## C2H8FN4O4P (Cc), uniaxially strained by -2.4% along [001]
r2SCAN+D3(BJ) results
remark: doubtful
electron effective mass: 3.34 m_e

## δ-Ni2Al3
r2SCAN meta-GGA results
volume: 13.5 Å³/atom

## gamma AlTi, uniaxially strained by +1.5% along [110]
r2SCAN+rVV10 results
calculated band gap: 0.00 eV
observed: unstrained AlTi (phase not stated): band gap = 0 eV (metallic, no gap)

## InIr2B (Cmcm), uniaxially strained by +1% along [010]
r2SCAN meta-GGA results
remark: doubtful: the average over energy may be far from the value at the Fermi level itself, and can even change the other way
density of states within about 0.2 eV of the Fermi level: 0.292 states/eV per atom

## CO2 (Fm-3m)
BEEF-vdW results
volume: 7.8 Å³/atom
observed: CO2 (Pa-3): volume = 14.82 Å³/atom (150 K, diffraction)

## PbGe3 (P-4m2)
PET-OMat-S (machine-learned potential) results
volume: 28.5 Å³/atom

## NiRh4Zr3 (P4/mmm)
PET-OMat-S (machine-learned potential) results
elastic constant C44: 53.69 GPa
Poisson's ratio (Hill average): 0.406
longitudinal speed of sound in a polycrystal: 4.660 km/s
transverse speed of sound in a polycrystal: 1.850 km/s
elastic Debye temperature: 245.1 K

## ReLi2Cl6 (P-31m), in the unit cell of Li2ReBr6
r2SCAN+rVV10 results
shear modulus (Hill average): 4.12 GPa
Young's modulus (Hill average): 8.99 GPa
elastic constant C11: 25.54 GPa
elastic constant C12: 5.55 GPa
elastic constant C13: -1.99 GPa
elastic constant C33: 1.77 GPa

## Au2Pd9Nb (I4/mmm)
DFT (PBEsol) results
volume: 15.1 Å³/atom

## Li4Y3Ge4 (Immm), in the unit cell of Y3Cu4Ge4
MS-PBEl results
density of states within about 0.4 eV of the Fermi level: 0.225 states/eV per atom

## NpSi3 (P4/mmm)
GAM results
density of states within about 0.4 eV of the Fermi level: 1.064 states/eV per atom
largest spin moment on one atom: 2.951 μB

## Pd8Fe3 (C2/m)
EAM (force field) results
remark: without LO-TO splitting
highest zone-center phonon: 224 cm-1

## Zn3Sn (Pm-3m)
DFT (PBEsol) results
Poisson's ratio (Hill average): 0.442

## Be2Ge (Fm-3m)
LDA+SOC results
density of states within about 0.2 eV of the Fermi level: 0.098 states/eV per atom

## PtS (P4_2/mmc), -1.5% (001) biaxial strain
DFT (PBEsol) results
hole mass (harmonic mean over directions): 0.294 m_e
energy relative to the unstrained cell: 4.574 meV/atom
mean in-plane stress, positive in tension: -2.391 GPa

## Sn3GaPd2Ca2 (Cm), at 0.5 GPa
r2SCAN meta-GGA results
volume: 21.9 Å³/atom

## MgHg3S4 (R3m), +0.8% biaxial strain in the (0001) plane
GW (G0W0@r2SCAN) results
calculated band gap: 0.72 eV

## Al2PSb (Fdd2), I-42d order
HSE06 hybrid DFT results
volume: 24.4 Å³/atom

## rock-salt LuBi (Fm-3m)
DFT-LDA results
density of states within about 0.4 eV of the Fermi level: 0.171 states/eV per atom

## NiCo4RhCu2 (P4/mmm)
MACE-MPA-0 (machine-learned potential) results
shear modulus (Hill average): 92.00 GPa
Young's modulus (Hill average): 236.5 GPa
elastic constant C11: 251.8 GPa
elastic constant C12: 140.2 GPa
elastic constant C13: 146.9 GPa
elastic constant C33: 282.8 GPa

## V3MoCo3Al (P-6m2)
r2SCAN meta-GGA results
formation energy: 0.14 eV/atom

## GaGdO3 (Pm-3m)
HSE06+BSE results
remark: doubtful
binding energy of the lowest direct exciton: 0.672 eV
energy of the lowest bright exciton: 3.592 eV
onset of strong absorption (10 per μm): 3.550 eV
reflectance at 589 nm: 13.91 %
refractive index at 589 nm: 2.190

## Ti7Ni6 (R-3m), +0.75% biaxial strain in the (0001) plane
BEEF-vdW results
density of states within about 0.4 eV of the Fermi level: 1.271 states/eV per atom

## HgCd3Se4 (Pm), -1.2% (100) biaxial strain
DFT-LDA results
volume: 27.3 Å³/atom

## CsYS2 (P63/mmc)
MACE-MPA-0 (machine-learned potential) results
volume: 29.4 Å³/atom

## C2H6N4Se2 (P21/c)
DD-RSH-CAM results
calculated band gap: 3.04 eV

## Cu5FeZr6 (Immm)
HSE06 hybrid DFT results
density of states within about 0.4 eV of the Fermi level: 0.719 states/eV per atom

## SO2 (Cc)
rev-vdW-DF2 results
volume: 18.3 Å³/atom
observed: SO2 (Aea2): volume = 18.45 Å³/atom (143 K, diffraction)

## CaS2 (Pa-3)
r2SCAN+D3(BJ) results
calculated band gap: 2.97 eV

## ThFe2Si2 (I4/mmm), -1.2% uniaxial strain along [100]
r2SCAN meta-GGA results
remark: without LO-TO splitting
highest zone-center phonon: 430 cm-1

## Hf2ZrSn2Se10 (P-3m1), +2% biaxial strain in the (0001) plane, other dimensions held
r2SCAN meta-GGA results
calculated band gap: 0.82 eV

## Mg6GeO8 (Fm-3m), -0.8% (001) biaxial strain
r2SCAN meta-GGA results
electron effective mass: 0.38 m_e